Computed values

r²SCAN+U run on monoclinic Ag3CoF6 [P2_1/c] finished: mean atomic volume = 13.7 Å³/atom
r²SCAN+rVV10 run on orthorhombic Hg2CdSe2S [Cmc2_1] finished: mean atomic volume = 27.6 Å³/atom
r²SCAN+rVV10 run on cubic PbS2 (lead(IV) sulfide) [Pa-3] finished: mean atomic volume = 27.2 Å³/atom
r²SCAN run on rhombohedral Y3Mg2Sb3O14 [R-3m] finished: mean atomic volume = 12.1 Å³/atom
r²SCAN run on rhombohedral AuInS2 [R-3m] finished: mean atomic volume = 23.8 Å³/atom
r²SCAN run on monoclinic La4IrO7 [C2/m] finished: mean atomic volume = 15.5 Å³/atom
r²SCAN+rVV10 run on rhombohedral Tl3AsSe3 (thallium arsenic selenide) [R3m] finished: mean atomic volume = 28.8 Å³/atom [measured: volume = 28.50 Å³/atom (diffraction)]
r²SCAN run on cubic Cd2Sb2O7 (cadmium pyroantimonate) [Fd-3m] finished: mean atomic volume = 12.4 Å³/atom